Calculated properties

According to a learned potential, harmonic, on a structure that the potential relaxed and DFT didn't, Y6B7F6 (space group Amm2) has a MLIP-predicted lowest ω_opt(Γ) (< 0 if imaginary) of -23 cm-1, a highest Γ-point phonon frequency without LO-TO splitting (machine-learning potential) of 1369 cm-1, a lowest phonon frequency at cell-doubling wavevectors from a machine-learning potential (negative if imaginary) of -12 cm-1, a frequency of the most unstable phonon mode with a machine-learned interatomic potential (negative, or 0 if all modes are stable) of -23 cm-1 and a maximum phonon frequency (machine-learning potential) of 1379 cm-1.
According to a learned potential, quasi-harmonic to first order, on a structure that the potential relaxed and DFT didn't, LuCo6Ni6B6 (space group R-3m) has a MLIP-predicted CLTE at T = 300 K, averaged over the three axes of 8.0 ppm/°C, an average coefficient of linear thermal expansion between 300 and 1000 K from a machine-learned interatomic potential of 9.3 ppm/°C, a mean Grüneisen constant at 300 K using a machine-learned force field of 1.48, a thermal pressure coefficient at 300 K from a machine-learning potential of 5.07 MPa/K, an αa(300 K) from a machine-learned interatomic potential of 9.4 ppm/°C and a linear thermal expansion coefficient along the b axis at 300 K from a machine-learned potential of 9.4 ppm/°C.
Experimentally, CuSCN (rhombohedral beta-CuSCN, R3m) has a smallest direct gap of 3.84 eV (film, UV-vis absorption). According to HSE06, 3R β-CuSCN (space group R3m) has a calculated min. direct gap of 3.77 eV.
At the r²SCAN level, hafnium silicon selenide (space group P4/nmm) shows a ΔEf of -1.10 eV/atom.
According to r2SCAN+rVV10, V3RhH (space group P42/mmc) has a ΔEf of -0.30 eV/atom.
At the r²SCAN level, ordered Na0.5Li0.5As (space group P21/c) shows a theoretical density of 3.40 g/cm^3, a formation energy ΔEcp relative to the most competing phases of 19 meV/atom and a crystal binding energy relative to isolated atoms of 2.63 eV/atom.
According to phonons alone in r2SCAN, at 300 K, LaPd2Pt (space group P4/mmm) has a r2SCAN electron mean free path at 300 K of 22.3 nm.
At the r²SCAN level, Al6Si4Sb (space group R-3c) shows a V/N of 18.1 Å3/atom.